First-principles data

compound & space group & case & lab value & method & remark & result \\
\hline
K$_2$LiSb (potassium lithium antimonide) & R3m & - & - & GGA-PBEsol & - & min. optical phonon freq. at Γ (imag. as negative) 87.43 cm⁻¹ \\
barium metaniobate (BaNb$_2$O$_6$) & C2/m & -2.4% strain along [001], no Poisson relaxation & unstrained BaNb2O6 (C2221): band gap 3.77 eV (powder, diffuse reflectance) & GW (G0W0@r²SCAN) & - & computed lowest direct band-gap energy E$_{dir}$ 5.546 eV \\
SrHfNb$_2$O$_8$ (strontium hafnium niobium oxide) & P$\bar{3}$m1 & - & - & GGA-PBEsol & - & incompressibility 73 GPa \\
Ti$_3$MoSi$_2$ (titanium molybdenum silicide) & Cmmm & - & - & mBEEF & doubtful: it includes the strain energy of another functional's geometry & formation energy from the elements -0.5 eV/atom \\
α-molybdenum(IV) telluride & - & +1% uniaxial strain parallel to [0001] & unstrained MoTe2 (P63/mmc): volume 24.96 Å³/atom (diffraction) & r²SCAN+rVV10+SOC & - & average volume per atom 26 Å³ per atom \\
MgZnO2 & P-6m2 & at 1.5 GPa & Mg0.5Zn0.5O (alloy): band gap 4.5 eV (film, metastable solid solution) & DFT-LDA & - & computed VBM–CBM gap 1.2 eV \\
Fr2CsAgF6 & Fm-3m & - & - & DFT-LDA & - & N(E) within ~0.2 eV of E$_F$ 0.894 states/eV per atom \\
MgZnCdSe$_3$ (magnesium zinc cadmium selenide) & P2$_1$ & - & - & r2SCAN meta-GGA & - & average volume per atom 26 Å³ per atom \\
La-Pd-Au compound LaPd$_4$Au & Cmmm & same cell size and shape as LaPd$_4$Cu & - & r2SCAN meta-GGA & - & N(E) within ~0.2 eV of E$_F$ 0.482 states/eV per atom; unscreened plasma energy averaged over polarisation directions 4.101 eV; ⟨ρλ⟩ (orientational average) 16.05 10⁻¹⁶ Ω m² \\
Na2SrGeBr6 & R3 & - & - & GGA-PBEsol & doubtful & hole effective mass (harmonic mean over directions) 3.711 m₀ \\
BeHgZnSe$_3$ (beryllium mercury zinc selenide) & Imm2 & - & - & GGA-PBEsol & - & incompressibility 64 GPa \\
ScCuSi (scandium copper silicide) & P6$_3$/mmc & -1.6% equibiaxial strain in (0001) & - & r2SCAN meta-GGA & - & min. optical phonon freq. at Γ (imag. as negative) -125.9 cm⁻¹ \\
CsRb$_2$AuC$_4$N$_4$ & Cc & - & - & r²SCAN+D3(BJ)-ATM & doubtful: it includes the strain energy of another functional's geometry & Cs$_3$AuC$_4$N$_4$–Rb$_3$AuC$_4$N$_4$ mixing energy (R3c endmembers as reference) 1.795 meV per atom \\
In$_4$Al$_2$NSbAs$_4$ & Pm & +0.5% uniaxial strain parallel to [100] & - & DFT-LDA & - & computed VBM–CBM gap 0.0 eV \\
Ba$_2$SrMg$_2$P$_4$ (barium strontium magnesium phosphide) & C2/m & - & - & PET-OMAD-S (machine-learned potential) & without LO-TO splitting & highest Γ-point phonon frequency 380 cm⁻¹ \\
CuGa$_2$AsSe$_2$ & I$\bar{4}$m2 & - & - & HISS & - & computed VBM–CBM gap 1.4 eV \\